DFT results

PBEsol gives Au2GaSb (Pmn2_1) a density of 12.22 g/cm³, a mean distance to the nearest neighbour of 2.676 Å, a lattice constant a of 3.972 Å, a lattice constant b of 6.826 Å, a lattice constant c of 5.867 Å and a mean distance from the Au site to its first shell of neighbours of 2.891 Å. PBEsol predicts that Ga2PAs (Pmn2_1) ((001) biaxial strain, ε = -2%) has a calculated smallest direct gap of 1.113 eV. Experiment gives GaP0.5As0.5 (alloy, F-43m) a smallest direct gap of 2.04 eV (polycrystal, 1e+17 carriers per cm³, 300 K, electroreflectance). PBEsol predicts that delafossite CuInO2 ((11-20) biaxial strain, ε = +2.25%) (remark: without LO-TO splitting) has a highest zone-center phonon of 617 cm-1. In experiments on unstrained CuInO2 (3-layer polytype, R-3m), the highest zone-centre phonon is 678 cm⁻¹ (powder, Raman). PBE gives Heusler Co2MnSi (Fm-3m) (applied [110]–[001] shear of +6.75%) a density of states within about 0.2 eV of the Fermi level of 0.292 states/eV per atom, a mean Fermi velocity of 5.337 10⁵ m/s, a spin polarisation near the Fermi level of 98.86 % and a largest spin moment on one atom of 2.828 μB. In the lab, unstrained Co2MnSi (Heusler, Fm-3m) shows an ordered moment of 3.57 μB (for Mn). PBE predicts that Sn3Ge3Pb4 (Imm2) has a formation energy of 0.18 eV/atom. SevenNet-l3i5 (machine-learned potential) predicts that CoAl2Ni (Cm) (remark: without LO-TO splitting) has a highest zone-center phonon of 382 cm-1. PBE predicts that Ti2VMoSi4 (Pmm2) has a density of 5.098 g/cm³, a mean distance to the nearest neighbour of 2.599 Å and a mean distance from the V site to its 10 nearest neighbours of 2.681 Å. PET-OMat-S (machine-learned potential) predicts that TaGeSi (P3212) has a formation energy of -0.32 eV/atom. PBEsol predicts that Sr2OsGaO6 (Fm-3m) (remark: not the ground state) has a volume of 11.9 Å³/atom. LDA predicts that Se (P3_121) (uniaxial strain ε = +2% along [11-20]) has an electron effective mass of 0.07 m_e. SevenNet-l3i5 (machine-learned potential) gives Zr2TaNb2N5 (Imm2) (uniaxial strain ε = +3% along [100]) an energy relative to the unstrained cell of 6.278 meV/atom and a uniaxial stress, positive in tension of 5.875 GPa. PBE predicts that rutile RuO2 has a density of states within about 0.2 eV of the Fermi level of 0.596 states/eV per atom, a Drude plasma energy (mean over directions) of 3.466 eV, a Drude plasma energy (in the basal plane) of 3.445 eV, a Drude plasma energy (along c) of 3.508 eV, a resistivity times mean free path, ρλ (mean over directions) of 12.18 10⁻¹⁶ Ω m² and a resistivity times mean free path, ρλ (in the basal plane) of 12.62 10⁻¹⁶ Ω m². Measurements on it find a plasma energy of 5.22 eV (Drude term of Drude-Lorentz fit, bulk) and a plasma energy of 3.16 eV (in the basal plane, reflectivity). PBE predicts that KRbCu2F6 (Fm-3m) has a bulk modulus of 71 GPa. PBE gives Pb2SSe (R-3m) a volume of 28.4 Å³/atom. r2SCAN gives beta′-AgZn (Pm-3m) (-2.25% biaxial strain in the (001) plane) a density of 9.309 g/cm³, a mean distance to the nearest neighbour of 2.720 Å, a shortest distance from Ag to its first shell of neighbours of 2.720 Å, a longest distance from Ag to its first shell of neighbours of 2.720 Å and a strain normal to the (001) plane of 4.022 %. PBEsol predicts that Ga3BIn (Pm-3m) has a volume of 17.7 Å³/atom. PBEsol predicts that TaPd5 (F-43m) has a density of states within about 0.2 eV of the Fermi level of 0.481 states/eV per atom. LAK predicts that CsMoO3 (Pm-3m) (constrained to the CsMoF3 lattice) has a density of states within about 0.2 eV of the Fermi level of 0.326 states/eV per atom, a spin polarisation near the Fermi level of 21.01 % and a largest spin moment on one atom of 0.409 μB. LDA predicts that AlBNP (P3m1) ((0001) plane strained biaxially by +2%, remaining dimensions unchanged) (remark: without LO-TO splitting) has a highest zone-center phonon of 847 cm-1. PBE predicts that Zr3InN4 (Pm-3m) has a formation energy of -1.09 eV/atom. PBEsol gives A-La2O3 ((0001) biaxial strain, ε = -1.5%) a strain normal to the (0001) plane of 1.929 %. optB88-vdW gives In (Pm-3m) (remark: doubtful) a mean Fermi velocity of 12.71 10⁵ m/s. PBE predicts that Bi-I (remark: doubtful) has a lattice constant c of 12.08 Å. In the lab, Bi (R-3m) shows a = 4.55, c = 11.85 Å (R-3m). r2SCAN predicts that Cu (Fm-3m) has a density of states at the Fermi level of 0.285 states/eV per atom, a mean Fermi velocity of 11.55 10⁵ m/s, a shear modulus (Hill average) of 57.06 GPa, a Young's modulus (Hill average) of 153.1 GPa, an elastic constant C11 of 198.2 GPa and an elastic constant C12 of 141.9 GPa. Measurements on Cu (Fm-3m) find a shear modulus of 48.3 GPa (293 K, isotropic aggregate), a Young's modulus of 123 GPa (fcc), a C11 of 168 GPa (fcc, single crystal, 298 K) and a C12 of 121 GPa (single crystal, 300 K).